First-principles data

Within PBE, ordered In1.5Ga0.5S3 (R3, no. 146) (ε_[11-20] = +1.5%, uniaxial) is found to have a mean strain normal to the load axis of -0.509 %.

Within PBE, GaTl2Ni3 (P63/mmc, no. 194) is found to have a net magnetic moment μ of 0.00 μB per atom.

lithium hexafluorotantalate (LiTaF6) (R-3, no. 148) was studied in PBE, where its atomic volume equals 15.7 Å^3/atom.

nickel (Ni) ((111)-plane biaxial strain: +2.4%) was studied in AM05, where its theoretical band gap equals 0.00 eV. Experiment gives unstrained Ni (Fm-3m) a band gap of 0 eV (a metal, no gap).

Within PBE, ScLa3Ge3 (P-6m2, no. 187) (pressure: 1.5 GPa) (remark: doubtful) is found to have a DOS within ~0.2 eV of EF of 0.339 states/eV per atom.

cubic barium zirconate ((110)-plane biaxial strain: -1.2%) was studied in rigid-ion Morse (force field), where its atomic volume equals 14.6 Å^3/atom. Experimentally, unstrained BaZrO3 (Pm-3m) has a volume of 14.73 Å³/atom (diffraction).

rutile MnF2 (P42/mnm) (+3.6% biaxial strain in the (001) plane) was studied in PW91 (remark: not the ground state), where its lowest zone-centre optic mode frequency (negative when imaginary) equals 46.12 cm^-1.

L12 LuAl3 (Pm-3m) (on the lattice of LuGa3) was studied in r2SCAN, where its DOS within ~0.2 eV of EF equals 0.298 states/eV per atom, its G_VRH equals 73.83 GPa, its isotropic Young's modulus in the Voigt–Reuss–Hill (VRH) scheme equals 172.5 GPa, its elastic stiffness constant C11 equals 181.6 GPa, its elastic stiffness constant C12 equals 39.11 GPa and its elastic stiffness constant C44 equals 75.60 GPa.

Within mBJ, ZrTi2O6 (Immm, no. 71) is found to have an effective mass of electrons of 1.69 m0.

NaCuSe (P4/nmm) (+2.4% uniaxial strain along [110], other dimensions held) was studied in PBEsol, where its strain energy equals 1.511 meV per atom.

zirconium germanate (ZrGeO4) (P21, no. 4) was studied in r2SCANh, where its theoretical band gap equals 4.78 eV.

Within PBE+D3(BJ), ordered Sb2Te0.75Se2.25 (Pm, no. 6) (ε_[010] = +0.5%, uniaxial) is found to have a lattice constant a of 11.39 Å, a cell length b of 4.072 Å, a c-axis lattice parameter of 11.95 Å, a theoretical density of 6.197 g cm⁻³, a mean distance to the closest neighbouring atom of 2.727 Å and a d_min(Te–first shell) of 2.942 Å.

platinum disulfide (PtS2) (P-3m1, no. 164) was studied in PBE+D3(BJ), where its elastic stiffness constant C44 equals 49.11 GPa.

Within PBE, Sn2Si3CGe4 (R3m, no. 160) ((0001)-plane biaxial strain: -1.5%) is found to have a DOS within ~0.2 eV of EF of 0.108 states/eV per atom, a strain energy of 5.047 meV per atom and an average in-plane stress (tensile positive) of -2.369 GPa.

VScSi2 (Pmc21, no. 26) (ε_[001] = +1.5%, uniaxial) was studied in r2SCAN, where its DOS within ~0.2 eV of EF equals 0.323 states/eV per atom.

In5P4As (R3m) (+6.75% shear strain between [0001] and [1-100]) was studied in r2SCAN, where its effective mass of electrons equals 0.06 m0.

Within PBE, Ga2InAs3 (P3m1) is found to have a theoretical band gap of 0.00 eV.

Within PET-OMat-S (machine-learned potential), Li2Ba (P6/mmm, no. 191) is found to have a bulk modulus B0 of 9 GPa.

Within RPBE, TaTi7SiC3 (Cm, no. 8) is found to have a DOS within ~0.4 eV of EF of 0.703 states/eV per atom.

Within HSE06@PBE, ordered AlAs0.5Sb0.5 (R3m, no. 160) is found to have a theoretical band gap of 0.96 eV.

Within MACE-MPA-0 (machine-learned potential), ZnPtAs2 (R3m) (remark: without LO-TO splitting) is found to have a highest Γ-point phonon frequency of 222 cm^-1.

WTaCN (Pmm2, no. 25) ([001] axis strained by +3%, remaining dimensions unchanged) was studied in PET-OMat-S (machine-learned potential), where its strain energy equals 18.72 meV per atom and its applied uniaxial stress (σ > 0 for tension) equals 18.02 GPa.

magnesium cyanamide (MgCN2) (R-3m, no. 166) was studied in optB88-vdW, where its effective mass of electrons equals 0.92 m0.

Mg2GeSiO6 (R3, no. 146) was studied in SevenNet-0 (machine-learned potential), where its bulk modulus B0 equals 176 GPa.